How well do first-principles methods describe Ca2Pb (Pnma)?

Formation energy
- calculated, r2SCAN meta-GGA: -0.717 eV/atom
- calculated, rev-vdW-DF2: -0.607 eV/atom
- calculated, PET-OMat-S+D3(BJ) (machine-learned potential): -0.6 eV/atom
- calculated, HSE06 hybrid DFT: -0.646 eV/atom
- calculated, r2SCAN+rVV10: -0.714 eV/atom
- calculated, DFT (PBE): -0.561 eV/atom
- calculated, DFT (PBEsol): -0.604 eV/atom
- calculated, PET-OMat-S (machine-learned potential): -0.556 eV/atom
- measured: -51.5 kcal/mol, or -0.744 eV/atom (formation enthalpy, 298 K)
- measured: -209.2 kJ/mol, or -0.7227 eV/atom (formation enthalpy, orthorhombic, 298 K)

Band gap
- calculated, HSEsol: 0.00 eV
- calculated, PBEsol+D3(BJ): 0.00 eV
- calculated, HSE06 hybrid DFT: 0.37 eV
- calculated, r2SCAN+rVV10: 0.22 eV
- calculated, DFT-LDA: 0.00 eV
- calculated, DFT (PBE): 0.00 eV
- calculated, DFT (PBEsol): 0.00 eV
- calculated, r2SCAN meta-GGA: 0.31 eV
- calculated, rev-vdW-DF2: 0.00 eV
- calculated, vdW-DF2: 0.00 eV
- measured: 0.45 eV (approximate)
- measured: 0.46 eV (temperature dependence of resistivity)